Relaxed structures from a DFT study of Pt on Si's site in ZrSiO4 (I41/amd)

They can include metastable forms and reference structures, such as a clean host or a free molecule. Learned potentials proposed many of the starting structures, and made any amorphous part.

A periodic cell (O64PtSi15Zr16, charge +2, atomic moments summing to 1.8 μB), relaxed in r2SCAN with forces of up to 0.38 eV/Å left:
96
Lattice="6.6226 -6.6226 5.988 6.6226 6.6226 5.988 -6.6226 -6.6226 5.988" pbc="T T T"
O 1.168 -1.547 2.642
O -1.251 -1.7 2.674
Si -0.032 -1.651 3.744
Zr 3.488 1.643 3.823
O 3.257 -2.883 4.151
O 3.306 -0.445 4.195
O -0.017 -2.888 4.801
O -0.021 -0.434 4.827
Si 3.282 -1.676 5.243
Zr -0.05 -4.98 5.253
O -2.39 -4.981 5.618
O 4.405 -4.98 5.558
O 2.005 -4.98 5.697
O 2.145 1.641 5.707
O 4.605 1.642 5.703
O 2.069 -1.69 6.32
O 4.513 -1.654 6.301
Si 3.26 -4.978 6.723
Zr -0.025 -1.676 6.737
Zr 6.591 -1.589 6.712
Si 3.367 1.642 6.746
Zr 6.591 4.862 6.713
Si -3.404 -4.979 6.873
O 6.097 -6.262 6.952
O 6.093 -3.711 6.958
O -0.063 -6.189 7.14
O -0.065 -3.77 7.14
O 6.65 0.432 7.171
O 6.648 2.847 7.172
O 3.352 -6.186 7.809
O 3.345 -3.773 7.81
O 3.347 0.421 7.811
O 3.348 2.864 7.81
O -3.231 -6.204 7.906
O -3.219 -3.755 7.905
Pt 6.882 -4.995 8.063
Zr -3.321 -8.292 8.243
Zr 3.288 -8.285 8.232
Si 0.024 -4.979 8.216
Zr 3.287 -1.676 8.229
Si 6.625 1.639 8.248
O 1.206 -8.238 8.644
O 7.792 -1.792 8.631
O 1.206 -1.723 8.645
O -1.234 -8.29 8.655
O -1.233 -1.666 8.655
O 5.372 -1.632 8.661
O -1.133 -4.982 9.347
O 1.265 -4.979 9.261
O 5.398 1.64 9.312
O 7.814 1.642 9.336
O 5.537 -4.987 9.404
O 7.995 -4.954 9.517
Zr 3.349 1.643 9.639
Si -0.008 -8.272 9.716
Zr 3.299 -4.977 9.728
Si -0.008 -1.685 9.716
Si 6.59 -1.686 9.731
Zr 9.866 1.643 9.693
O 9.879 -0.452 10.14
O 3.226 -9.535 10.16
O 3.312 -7.076 10.156
O 3.316 -2.88 10.156
O 9.932 -2.891 10.183
O 3.223 -0.424 10.16
O 0.002 -9.506 10.767
O 0.002 -7.059 10.801
O -0.001 -2.899 10.801
O 6.59 -2.903 10.815
O 0.004 -0.452 10.768
O 6.609 -0.45 10.789
Zr -0.188 -11.599 11.103
Si 3.283 -8.307 11.228
Zr 0.063 -4.981 11.22
Si 3.282 -1.651 11.228
Si 9.905 -1.66 11.23
Zr 6.676 -4.981 11.348
O 2.119 -4.978 11.626
O 4.559 -4.98 11.654
O 2.065 -8.327 12.309
O 4.508 -8.3 12.295
O 4.506 -1.653 12.296
O 11.134 -1.684 12.291
O 2.062 -1.635 12.308
O 8.692 -1.648 12.308
O 1.627 -11.597 12.393
Si 3.329 -4.979 12.714
Zr 6.596 -1.659 12.723
O 6.685 -6.207 13.189
O 6.685 -3.751 13.189
O 3.278 -6.2 13.782
O 3.28 -3.759 13.783
Zr 3.303 -8.29 14.233
Si 6.663 -4.98 14.243
O 5.379 -4.978 15.236
O 7.848 -4.978 15.377

A periodic cell (O64PtSi15Zr16, charge -1, atomic moments summing to 0.9 μB), relaxed in r2SCAN:
96
Lattice="6.6226 -6.6226 5.988 6.6226 6.6226 5.988 -6.6226 -6.6226 5.988" pbc="T T T"
O 1.196 -1.572 2.629
O -1.232 -1.646 2.684
Si 0.001 -1.634 3.733
Zr 3.335 1.686 3.82
O 3.276 -2.842 4.14
O 3.313 -0.417 4.184
O 0.02 -2.874 4.788
O 0.083 -0.445 4.836
Zr 0.005 -4.966 5.241
Si 3.324 -1.647 5.237
O -4.516 -5.043 5.644
O 4.482 -4.854 5.586
O -2.088 -4.984 5.693
O 2.081 -4.959 5.694
O 4.574 1.661 5.693
O 2.138 1.608 5.8
O 2.123 -1.67 6.324
O 4.552 -1.67 6.292
Si -3.328 -4.963 6.747
Si 3.339 -4.961 6.732
Zr 0.023 -1.664 6.711
Zr 6.644 -1.717 6.715
Zr 6.597 4.949 6.661
O 6.216 -6.291 6.787
Si 3.382 1.638 6.798
O 6.78 -3.76 6.901
O 0.009 -6.18 7.149
O 0.007 -3.753 7.147
O 6.641 0.408 7.18
O 6.632 2.855 7.169
O 3.362 -6.201 7.779
O 3.385 -3.768 7.832
O -3.314 -3.729 7.796
O -3.396 -6.157 7.852
O 3.41 0.41 7.852
O 3.363 2.863 7.859
Zr -3.326 -8.258 8.236
Zr 3.316 -8.283 8.231
Pt 6.895 -5.231 8.236
Si 0.026 -4.966 8.23
Zr 3.343 -1.681 8.235
Si 6.628 1.636 8.238
O -1.231 -8.223 8.644
O 1.221 -8.244 8.631
O -1.202 -1.7 8.61
O 1.251 -1.747 8.618
O 5.43 -1.722 8.636
O 7.862 -1.705 8.69
O -1.194 -4.975 9.298
O 1.253 -4.979 9.289
O 5.415 1.654 9.323
O 7.843 1.657 9.318
O 5.422 -5.119 9.567
Si 0.001 -8.251 9.7
O 7.952 -4.549 9.685
Si 0.022 -1.721 9.671
Si 6.622 -1.678 9.737
Zr 9.92 1.674 9.74
Zr 3.377 -4.983 9.752
Zr 3.325 1.638 9.757
O 3.292 -7.071 10.147
O 10.024 -2.849 10.149
O 3.331 -0.461 10.144
O 3.299 -9.51 10.178
O 3.332 -2.891 10.176
O 9.951 -0.419 10.177
O -0.006 -9.492 10.714
O 0.052 -0.478 10.671
O 0.016 -7.057 10.797
O -0.001 -2.914 10.775
O 6.624 -0.419 10.773
O 6.508 -2.819 10.885
Zr -0.028 -11.61 11.156
Si 3.316 -8.277 11.229
Zr 0.031 -4.995 11.228
Si 3.308 -1.662 11.231
Si 9.937 -1.653 11.228
Zr 6.649 -4.932 11.301
O 2.094 -4.977 11.66
O 4.528 -4.956 11.739
O 2.11 -8.251 12.31
O 4.549 -8.262 12.279
O 2.078 -1.655 12.285
O 8.702 -1.67 12.279
O 11.132 -1.736 12.309
O 4.503 -1.61 12.329
Zr 6.61 -1.635 12.718
Si 3.289 -4.963 12.757
O 6.639 -6.208 13.175
O 6.63 -3.731 13.187
O 3.284 -6.183 13.826
O 3.265 -3.73 13.813
Zr 3.321 -8.279 14.225
Si 6.637 -4.976 14.222
O 5.393 -4.97 15.259
O 7.87 -4.981 15.268

A periodic cell (O64PtSi15Zr16, charge -2), relaxed in r2SCAN:
96
Lattice="6.6226 -6.6226 5.988 6.6226 6.6226 5.988 -6.6226 -6.6226 5.988" pbc="T T T"
O -1.207 -1.798 2.674
O 1.247 -1.673 2.68
Si 0.018 -1.665 3.734
Zr 3.156 1.634 3.715
O 3.311 -2.886 4.166
O 3.326 -0.448 4.157
O 0.045 -2.898 4.812
O -0.012 -0.489 4.86
Si 3.323 -1.662 5.232
Zr 0.031 -4.972 5.255
O -4.454 -4.993 5.6
O 4.562 -4.886 5.613
O -2.051 -4.962 5.685
O 4.524 1.648 5.659
O 2.088 1.653 5.683
O 2.145 -5.076 5.751
O 2.106 -1.652 6.297
O 4.533 -1.677 6.307
Si -3.298 -4.984 6.727
Zr 6.641 -1.798 6.691
Zr 0.013 -1.661 6.719
Si 3.317 1.645 6.73
Zr 6.662 4.914 6.656
Si 3.42 -4.927 6.751
O 6.753 -6.365 6.912
O 6.747 -3.702 6.922
O -0.015 -6.185 7.151
O 0.017 -3.761 7.159
O 6.626 0.403 7.171
O 6.659 2.827 7.16
O -3.325 -6.208 7.789
O 3.817 -6.115 7.843
O -3.354 -3.77 7.8
O 3.267 -3.73 7.816
O 3.328 0.429 7.804
O 3.314 2.871 7.8
Zr -3.308 -8.295 8.228
Zr 3.368 -8.311 8.227
Si -0.02 -4.975 8.244
Zr 3.331 -1.666 8.232
Si 6.644 1.614 8.237
Pt 5.949 -5.5 8.447
O -1.212 -8.242 8.608
O 1.256 -8.209 8.619
O -1.226 -1.728 8.632
O 1.227 -1.683 8.604
O 7.865 -1.663 8.648
O 5.404 -1.695 8.701
O -1.257 -4.975 9.29
O 1.224 -5.021 9.283
O 7.855 1.643 9.337
O 5.418 1.653 9.307
O 7.719 -5.056 9.385
Si 0.016 -8.247 9.671
Si 0.014 -1.705 9.68
Si 6.66 -1.674 9.729
Zr 3.33 1.645 9.721
Zr 3.334 -4.934 9.846
O 5.226 -4.249 9.753
Zr 9.967 1.634 9.755
O 3.32 -9.507 10.141
O 3.331 -7.08 10.119
O 9.889 -2.895 10.161
O 3.142 -2.845 10.166
O 9.997 -0.458 10.162
O 3.344 -0.43 10.153
O 0.021 -9.505 10.65
O 0.027 -0.474 10.697
O -0.006 -7.06 10.768
O 0.036 -2.927 10.756
O 6.627 -0.418 10.777
O 6.857 -2.793 10.896
Si 3.327 -8.283 11.21
Zr -0.034 -5.019 11.23
Zr 6.594 -4.935 11.211
Si 9.963 -1.673 11.225
Si 3.317 -1.647 11.222
Zr 0.066 -11.573 11.268
O 2.073 -4.986 11.678
O 4.499 -5.144 11.787
O 2.115 -8.257 12.273
O 4.535 -8.303 12.29
O 2.137 -1.668 12.322
O 4.564 -1.699 12.253
O 11.188 -1.744 12.277
O 8.791 -1.54 12.346
Zr 6.662 -1.641 12.707
Si 3.257 -5.023 12.786
O 6.646 -6.207 13.166
O 6.628 -3.739 13.168
O 3.295 -3.772 13.815
O 3.222 -6.223 13.864
Zr 3.303 -8.31 14.215
Si 6.634 -4.979 14.222
O 5.39 -4.994 15.255
O 7.875 -4.97 15.267

A periodic cell (O64PtSi15Zr16, charge -3, atomic moments summing to 0.9 μB), relaxed in r2SCAN:
96
Lattice="6.6226 -6.6226 5.988 6.6226 6.6226 5.988 -6.6226 -6.6226 5.988" pbc="T T T"
O 1.228 -1.762 2.662
O -1.234 -1.669 2.668
Si 0.001 -1.636 3.718
Zr 3.214 1.655 3.765
O 3.303 -0.475 4.13
O 3.321 -2.899 4.164
O -0.006 -2.88 4.787
O -0.021 -0.479 4.859
Zr -0.003 -4.952 5.226
Si 3.304 -1.669 5.22
O -4.509 -4.989 5.633
O 4.485 -5.005 5.612
O -2.091 -4.964 5.654
O 2.076 -4.97 5.673
O 4.544 1.625 5.673
O 2.105 1.431 5.763
O 2.094 -1.681 6.296
O 4.517 -1.643 6.282
Si -3.316 -4.972 6.73
Si 3.316 -4.989 6.729
Zr 6.617 -1.785 6.686
Zr -0.005 -1.647 6.708
Zr 6.606 4.942 6.654
Si 3.345 1.586 6.758
O 6.562 -6.346 6.932
O 6.515 -3.694 6.922
O -0.012 -6.175 7.138
O -0.002 -3.749 7.144
O 6.609 2.845 7.142
O 6.623 0.411 7.152
O -3.27 -6.212 7.775
O 3.319 -6.218 7.782
O 3.337 -3.764 7.785
O -3.29 -3.743 7.778
O 3.312 2.843 7.793
O 3.391 0.396 7.858
Zr -3.328 -8.291 8.225
Zr 3.321 -8.295 8.207
Si 0.002 -4.963 8.233
Zr 3.328 -1.693 8.221
Si 6.62 1.627 8.21
Pt 7.333 -5.417 8.47
O -1.222 -8.256 8.617
O 1.235 -8.225 8.599
O -1.214 -1.684 8.592
O 1.235 -1.698 8.628
O 5.39 -1.662 8.637
O 7.844 -1.66 8.683
O -1.219 -4.967 9.295
O 1.237 -4.979 9.278
O 5.405 1.66 9.296
O 7.839 1.656 9.291
O 5.388 -4.969 9.452
Si 0.014 -8.255 9.668
Zr 3.434 -4.985 9.738
Si -0.005 -1.691 9.673
Si 6.594 -1.66 9.721
Zr 3.302 1.633 9.727
Zr 9.935 1.64 9.724
O 8.01 -4.125 9.769
O 3.3 -9.513 10.134
O 3.306 -7.084 10.143
O 3.313 -2.883 10.148
O 10.133 -2.851 10.136
O 9.922 -0.436 10.149
O 3.315 -0.453 10.16
O 0.035 -9.509 10.652
O -0.034 -0.461 10.691
O 0.005 -7.063 10.757
O -0.006 -2.905 10.754
O 6.63 -0.397 10.761
O 6.373 -2.763 10.893
Si 3.306 -8.298 11.211
Zr 0.002 -5.005 11.203
Zr 6.631 -4.921 11.161
Si 3.304 -1.673 11.221
Si 9.951 -1.666 11.204
Zr -0.026 -11.58 11.282
O 2.081 -4.982 11.655
O 4.524 -4.961 11.723
O 8.697 -1.709 12.231
O 2.097 -8.3 12.286
O 4.522 -8.298 12.278
O 2.08 -1.694 12.275
O 11.129 -1.668 12.309
O 4.489 -1.63 12.324
Si 3.282 -4.982 12.736
Zr 6.597 -1.64 12.697
O 6.599 -6.208 13.169
O 6.658 -3.732 13.163
O 3.283 -6.207 13.801
O 3.282 -3.759 13.805
Zr 3.301 -8.306 14.217
Si 6.627 -4.972 14.213
O 5.385 -4.954 15.261
O 7.864 -4.998 15.264

A periodic cell (O64PtSi15Zr16, charge -3, atomic moments summing to 0.9 μB), relaxed in r2SCAN with forces of up to 0.12 eV/Å left:
96
Lattice="6.6226 -6.6226 5.988 6.6226 6.6226 5.988 -6.6226 -6.6226 5.988" pbc="T T T"
O 1.235 -1.653 2.704
O -1.218 -1.643 2.669
Si -0.007 -1.674 3.743
O 1.379 1.082 3.659
Zr 3.27 1.648 3.781
O 3.325 -2.894 4.195
O 3.427 -0.469 4.154
O -0.009 -2.926 4.789
O -0.098 -0.542 4.896
Zr -0.048 -4.994 5.247
Si 3.325 -1.654 5.237
O 4.442 -5.069 5.59
O -4.516 -4.94 5.584
O -2.13 -4.984 5.67
O 2.044 -4.973 5.689
O 4.54 1.668 5.686
O 2.092 1.741 5.778
O 2.084 -1.645 6.282
O 4.514 -1.584 6.32
Si 3.297 -4.98 6.735
Zr -0.007 -1.68 6.732
Zr 6.623 -1.695 6.67
Zr 6.628 5.076 6.714
Si -3.387 -4.942 6.763
O 6.167 -3.617 6.824
Si 3.336 1.679 6.774
O 6.621 -6.218 6.99
O -0.019 -6.2 7.148
O -0.025 -3.768 7.161
O 6.596 0.445 7.153
O 6.619 2.895 7.178
O -3.283 -6.206 7.781
O 3.314 -6.197 7.801
O -3.106 -3.71 7.792
O 3.323 -3.735 7.769
O 3.328 0.439 7.824
O 3.371 2.896 7.846
Pt 7.332 -4.499 8.144
Zr -3.309 -8.258 8.242
Zr 3.332 -8.258 8.23
Si -0.001 -4.99 8.242
Zr 3.329 -1.665 8.223
Si 6.606 1.661 8.222
O -1.207 -8.264 8.622
O 1.241 -8.213 8.604
O -1.217 -1.673 8.642
O 1.231 -1.694 8.63
O 7.849 -1.622 8.648
O 5.393 -1.658 8.667
O -1.205 -5.018 9.322
O 1.225 -4.972 9.29
O 5.394 1.637 9.312
O 7.818 1.632 9.312
O 5.326 -5.04 9.527
Si 0.027 -8.243 9.675
Si 0.011 -1.684 9.7
Si 6.624 -1.684 9.711
Zr 9.902 1.642 9.744
Zr 3.296 1.654 9.74
Zr 3.424 -4.968 9.768
O 9.916 -2.875 10.148
O 9.918 -0.456 10.142
O 3.332 -9.491 10.152
O 3.286 -7.07 10.168
O 3.305 -2.867 10.151
O 3.306 -0.443 10.153
O 0.089 -9.492 10.664
O 0 -0.444 10.714
O 0.014 -7.056 10.781
O 0.002 -2.886 10.78
O 6.665 -2.885 10.799
O 6.613 -0.46 10.789
Si 3.317 -8.284 11.228
Zr 0.006 -4.957 11.221
Zr 6.588 -5.036 11.159
Si 3.312 -1.658 11.223
Si 9.931 -1.663 11.221
Zr -0.054 -11.591 11.255
O 2.065 -4.963 11.683
O 4.513 -4.958 11.784
O 2.105 -8.313 12.301
O 4.524 -8.266 12.306
O 2.103 -1.658 12.299
O 4.536 -1.679 12.285
O 8.719 -1.657 12.29
O 11.151 -1.664 12.282
Zr 6.629 -1.684 12.698
Si 3.259 -4.959 12.77
O 6.61 -6.211 13.159
O 6.605 -3.731 13.169
O 3.255 -6.193 13.823
O 3.248 -3.738 13.838
Zr 3.317 -8.291 14.221
Si 6.611 -4.973 14.209
O 7.85 -4.981 15.249
O 5.375 -4.975 15.266

A periodic cell (O64PtSi15Zr16, charge -4), relaxed in r2SCAN with forces of up to 0.36 eV/Å left:
96
Lattice="6.6226 -6.6226 5.988 6.6226 6.6226 5.988 -6.6226 -6.6226 5.988" pbc="T T T"
O 1.213 -1.671 2.703
O -1.242 -1.593 2.712
Si -0.011 -1.635 3.764
Zr 3.2 1.604 3.843
O 3.294 -2.894 4.191
O 3.258 -0.471 4.198
O -0.1 -2.882 4.821
O 0.086 -0.473 4.884
Zr -0.059 -4.991 5.257
Si 3.265 -1.691 5.266
O -2.113 -5.207 5.62
O 2.067 -4.994 5.691
O 4.481 -4.983 5.653
O -4.473 -4.864 5.7
O 2.066 1.647 5.723
O 4.509 1.633 5.731
O 2.053 -1.704 6.336
O 4.482 -1.627 6.329
Zr -0.087 -1.687 6.748
Zr 6.595 -1.729 6.713
Zr 6.602 5.082 6.718
Si 3.3 -4.981 6.752
Si -3.271 -4.777 6.848
Si 3.288 1.643 6.794
O 6.614 -6.263 6.993
O 6.464 -3.648 7.004
O -2.439 -3.38 7.137
O -0.022 -6.197 7.202
O 0.132 -3.78 7.162
O 6.597 0.434 7.181
O 6.599 2.88 7.188
O 3.302 -6.207 7.807
O -3.198 -6.132 7.847
O 3.326 -3.766 7.83
O 3.271 0.415 7.846
O 3.286 2.872 7.852
Zr -3.339 -8.23 8.241
O 8.981 -4.01 8.173
Si 6.598 1.655 8.241
Zr 3.308 -8.28 8.251
Si 0.004 -4.963 8.27
Zr 3.283 -1.679 8.251
O -1.239 -1.65 8.647
O -1.25 -8.251 8.663
O 1.206 -8.264 8.652
O 1.206 -1.731 8.658
O 5.357 -1.668 8.707
O 7.817 -1.616 8.686
Pt 7.252 -4.685 8.811
O 1.221 -4.979 9.34
O -1.234 -4.919 9.327
O 5.368 1.641 9.302
O 7.795 1.67 9.345
O 5.391 -5.074 9.515
Si -0.017 -8.253 9.719
Si -0.021 -1.683 9.713
Zr 3.405 -4.984 9.769
Si 6.6 -1.687 9.751
Zr 3.293 1.641 9.823
Zr 9.914 1.612 9.758
O 3.175 -7.06 10.117
O 3.408 -9.472 10.199
O 3.295 -2.893 10.194
O 9.986 -2.902 10.184
O 3.239 -0.475 10.151
O 9.923 -0.453 10.198
O -0.015 -9.484 10.737
O -0.002 -0.441 10.72
O -0.029 -7.04 10.791
O -0.028 -2.884 10.799
O 6.628 -0.439 10.816
O 6.53 -2.819 10.925
Si 3.332 -8.223 11.24
Si 3.293 -1.663 11.247
Si 9.929 -1.674 11.239
Zr -0.022 -4.955 11.255
Zr 6.542 -4.988 11.299
Zr 0 -11.594 11.387
O 2.044 -4.982 11.7
O 4.463 -4.962 11.77
O 4.549 -7.82 12.211
O 2.099 -8.323 12.294
O 2.09 -1.653 12.325
O 8.7 -1.695 12.304
O 11.126 -1.68 12.33
O 4.505 -1.649 12.321
Zr 6.602 -1.656 12.746
Si 3.23 -4.992 12.804
O 6.668 -6.217 13.241
O 6.612 -3.742 13.239
O 3.25 -3.741 13.841
O 3.201 -6.208 13.873
Zr 3.278 -8.459 14.171
Si 6.619 -4.982 14.295
O 5.36 -4.983 15.306
O 7.847 -4.958 15.352

A periodic cell (O64PtSi15Zr16), relaxed in r2SCAN with forces of up to 0.64 eV/Å left:
96
Lattice="6.6226 -6.6226 5.988 6.6226 6.6226 5.988 -6.6226 -6.6226 5.988" pbc="T T T"
O 1.168 -1.548 2.644
O -1.259 -1.673 2.68
Si -0.034 -1.64 3.742
Zr 3.467 1.643 3.85
O 3.24 -2.875 4.144
O 3.302 -0.447 4.198
O -0.031 -2.893 4.788
O -0.003 -0.459 4.857
Zr -0.062 -4.979 5.246
Si 3.273 -1.676 5.243
O 4.342 -4.978 5.504
O -2.344 -4.982 5.627
O 1.976 -4.98 5.701
O 4.608 1.642 5.717
O 2.15 1.632 5.775
O -4.927 -4.982 6.343
O 2.064 -1.697 6.321
O 4.496 -1.637 6.301
Si 3.252 -4.98 6.711
Zr -0.028 -1.67 6.73
Zr 6.577 -1.687 6.7
Zr 6.574 4.973 6.698
Si 3.384 1.639 6.778
O 6.089 -6.224 6.871
Si -3.384 -4.98 6.872
O 6.095 -3.746 6.881
O -0.063 -6.188 7.144
O -0.063 -3.769 7.142
O 6.643 0.417 7.172
O 6.642 2.867 7.171
O 3.327 -6.193 7.79
O 3.329 -3.77 7.792
O 3.368 0.414 7.838
O 3.362 2.866 7.836
O -3.202 -6.204 7.909
O -3.195 -3.754 7.905
Pt 6.961 -4.989 8.091
Zr -3.335 -8.281 8.242
Zr 3.292 -8.271 8.231
Si 0.043 -4.978 8.227
Zr 3.292 -1.693 8.229
Si 6.614 1.643 8.229
O -1.241 -8.278 8.649
O 1.204 -8.23 8.635
O 7.792 -1.785 8.636
O -1.24 -1.68 8.644
O 1.206 -1.734 8.634
O 5.366 -1.663 8.667
O 1.292 -4.979 9.259
O 5.386 1.643 9.304
O 7.801 1.644 9.328
O -1.123 -4.979 9.353
O 5.527 -4.985 9.445
O 8.04 -4.93 9.613
Si -0.011 -8.261 9.707
Zr 3.419 -4.981 9.711
Si -0.011 -1.702 9.703
Si 6.589 -1.693 9.732
Zr 3.332 1.642 9.663
Zr 9.854 1.643 9.689
O 9.863 -0.46 10.134
O 3.227 -9.535 10.169
O 3.304 -7.081 10.157
O 3.308 -2.88 10.156
O 9.934 -2.889 10.185
O 3.226 -0.427 10.169
O -0.001 -9.496 10.738
O 0.002 -0.466 10.732
O -0.002 -7.06 10.801
O -0.005 -2.9 10.799
O 6.607 -2.872 10.85
O 6.593 -0.44 10.777
Zr -0.21 -11.606 11.162
Si 3.277 -8.304 11.229
Zr 0.083 -4.979 11.228
Si 3.277 -1.657 11.229
Si 9.895 -1.662 11.23
Zr 6.674 -4.977 11.295
O 2.132 -4.98 11.62
O 4.567 -4.98 11.689
O 2.063 -8.331 12.312
O 4.503 -8.298 12.293
O 4.501 -1.657 12.297
O 11.115 -1.704 12.292
O 2.062 -1.632 12.31
O 8.686 -1.643 12.308
Si 3.323 -4.98 12.719
Zr 6.593 -1.663 12.719
O 6.673 -6.211 13.196
O 6.674 -3.749 13.196
O 3.27 -6.205 13.784
O 3.272 -3.756 13.784
Zr 3.29 -8.303 14.232
Si 6.654 -4.98 14.25
O 5.366 -4.98 15.235
O 7.855 -4.98 15.366

A periodic cell (O64PtSi15Zr16, charge -3, atomic moments summing to 0.9 μB), relaxed in r2SCAN with forces of up to 0.11 eV/Å left:
96
Lattice="6.6226 -6.6226 5.988 6.6226 6.6226 5.988 -6.6226 -6.6226 5.988" pbc="T T T"
O 1.22 -1.678 2.717
O -1.229 -1.582 2.711
Si -0.007 -1.647 3.777
Zr 3.268 1.588 3.81
O 3.3 -2.9 4.198
O 3.256 -0.474 4.192
O -0.104 -2.888 4.833
O 0.091 -0.48 4.892
Zr -0.057 -4.99 5.259
Si 3.259 -1.692 5.268
O -2.111 -5.185 5.622
O 2.072 -4.996 5.69
O 4.494 -5.017 5.666
O -4.469 -4.852 5.694
O 2.063 1.642 5.665
O 4.506 1.639 5.721
O 2.045 -1.707 6.341
O 4.477 -1.614 6.327
Zr 6.59 -1.697 6.697
Si 3.302 -4.985 6.755
Si -3.271 -4.785 6.847
Zr -0.086 -1.691 6.775
Si 3.267 1.646 6.771
Zr 6.618 5.079 6.763
O 6.421 -3.626 6.972
O 6.752 -6.198 7.121
O -0.02 -6.205 7.199
O 0.13 -3.781 7.17
O -2.447 -3.401 7.212
O 6.598 0.46 7.172
O 6.606 2.91 7.199
O 3.293 -6.208 7.815
O -3.175 -6.147 7.84
O 3.323 -3.765 7.829
O 3.248 0.422 7.831
O 3.272 2.874 7.832
Zr 3.307 -8.282 8.249
Zr -3.323 -8.25 8.24
O 8.936 -4.071 8.175
Si 6.598 1.672 8.244
Si 0.005 -4.971 8.265
Zr 3.274 -1.671 8.252
O -1.243 -8.252 8.649
O 1.207 -8.258 8.632
Pt 7.176 -4.744 8.742
O 1.194 -1.685 8.685
O -1.241 -1.611 8.678
O 5.348 -1.643 8.699
O 7.804 -1.636 8.661
O 1.212 -4.974 9.344
O -1.228 -4.931 9.336
O 5.366 1.646 9.3
O 7.793 1.666 9.35
O 5.361 -5.107 9.53
Si -0.012 -8.239 9.704
Si 6.594 -1.672 9.731
Zr 3.364 -4.983 9.77
Si -0.027 -1.64 9.752
Zr 3.294 1.643 9.811
Zr 9.913 1.604 9.765
O 3.167 -7.06 10.122
O 3.412 -9.472 10.19
O 3.284 -2.892 10.186
O 9.981 -2.916 10.174
O 3.243 -0.468 10.157
O 9.913 -0.467 10.19
O -0.001 -9.473 10.718
O -0.028 -7.03 10.783
O -0.025 -2.86 10.821
O 6.61 -2.888 10.82
O 6.622 -0.463 10.823
O -0.011 -0.419 10.808
Si 3.33 -8.227 11.238
Si 3.296 -1.666 11.243
Si 9.94 -1.685 11.236
Zr 6.506 -5.032 11.31
Zr -0.019 -4.937 11.261
Zr 0.009 -11.546 11.369
O 2.041 -4.975 11.703
O 4.455 -4.965 11.776
O 4.551 -7.849 12.218
O 2.1 -8.331 12.295
O 2.102 -1.655 12.338
O 4.529 -1.685 12.295
O 8.708 -1.706 12.297
O 11.14 -1.665 12.331
Zr 6.618 -1.67 12.729
Si 3.223 -4.994 12.811
O 6.653 -6.204 13.23
O 6.605 -3.749 13.211
O 3.199 -6.214 13.874
O 3.25 -3.747 13.85
Zr 3.276 -8.441 14.177
Si 6.614 -4.972 14.292
O 5.363 -4.976 15.312
O 7.84 -4.951 15.349

A periodic cell (O64PtSi15Zr16, charge +1, atomic moments summing to 0.9 μB), relaxed in r2SCAN with forces of up to 0.29 eV/Å left:
96
Lattice="6.6226 -6.6226 5.988 6.6226 6.6226 5.988 -6.6226 -6.6226 5.988" pbc="T T T"
O 1.17 -1.549 2.645
O -1.254 -1.702 2.678
Si -0.033 -1.65 3.745
Zr 3.476 1.643 3.825
O 3.255 -2.88 4.152
O 3.307 -0.446 4.192
O -0.021 -2.895 4.797
O -0.008 -0.455 4.846
Si 3.281 -1.673 5.244
Zr -0.052 -4.98 5.251
O -2.368 -4.982 5.618
O 4.396 -4.981 5.555
O 2.004 -4.98 5.688
O 2.139 1.64 5.716
O 4.603 1.642 5.703
O 2.07 -1.693 6.321
O 4.509 -1.644 6.302
O -4.971 -4.973 6.363
Si 3.257 -4.98 6.722
Zr -0.024 -1.669 6.735
Zr 6.588 -1.615 6.705
Si 3.362 1.641 6.748
Zr 6.588 4.898 6.706
O 6.116 -6.26 6.949
Si -3.401 -4.978 6.862
O 6.105 -3.703 6.954
O -0.054 -6.188 7.142
O -0.056 -3.77 7.141
O 6.651 0.429 7.169
O 6.649 2.856 7.169
O 3.326 -6.192 7.8
O 3.325 -3.769 7.801
O 3.346 0.42 7.814
O 3.346 2.863 7.813
O -3.226 -6.202 7.9
O -3.214 -3.757 7.9
Pt 6.901 -4.98 8.077
Zr -3.325 -8.288 8.241
Zr 3.291 -8.277 8.233
Si 0.04 -4.979 8.222
Zr 3.289 -1.685 8.23
Si 6.623 1.642 8.238
O 1.205 -8.243 8.641
O 7.792 -1.79 8.633
O 1.205 -1.72 8.641
O -1.238 -8.283 8.653
O -1.238 -1.675 8.65
O 5.369 -1.631 8.666
O -1.13 -4.982 9.344
O 1.28 -4.979 9.265
O 5.395 1.641 9.304
O 7.811 1.644 9.331
O 5.506 -4.983 9.438
O 8.003 -4.96 9.537
Zr 3.341 1.643 9.641
Si -0.01 -8.272 9.711
Zr 3.374 -4.98 9.722
Si -0.011 -1.689 9.71
Si 6.589 -1.686 9.733
Zr 9.869 1.643 9.697
O 9.877 -0.456 10.14
O 3.225 -9.539 10.164
O 3.305 -7.082 10.156
O 3.31 -2.876 10.155
O 9.931 -2.892 10.18
O 3.222 -0.422 10.164
O -0.003 -9.501 10.761
O 0.001 -7.06 10.798
O -0.003 -2.899 10.797
O 6.607 -2.88 10.836
O -0.003 -0.46 10.759
O 6.605 -0.441 10.784
Zr -0.182 -11.604 11.134
Si 3.281 -8.308 11.227
Zr 0.076 -4.979 11.218
Si 3.28 -1.651 11.228
Si 9.903 -1.664 11.23
Zr 6.652 -4.98 11.309
O 2.124 -4.979 11.627
O 4.559 -4.981 11.682
O 2.064 -8.328 12.31
O 4.505 -8.303 12.294
O 4.504 -1.651 12.296
O 11.129 -1.694 12.291
O 2.063 -1.635 12.309
O 8.693 -1.645 12.308
Si 3.321 -4.98 12.723
Zr 6.598 -1.666 12.723
O 6.674 -6.207 13.189
O 6.673 -3.752 13.189
O 3.271 -6.203 13.789
O 3.274 -3.757 13.79
Zr 3.3 -8.295 14.231
Si 6.656 -4.98 14.244
O 5.377 -4.98 15.245
O 7.846 -4.979 15.375
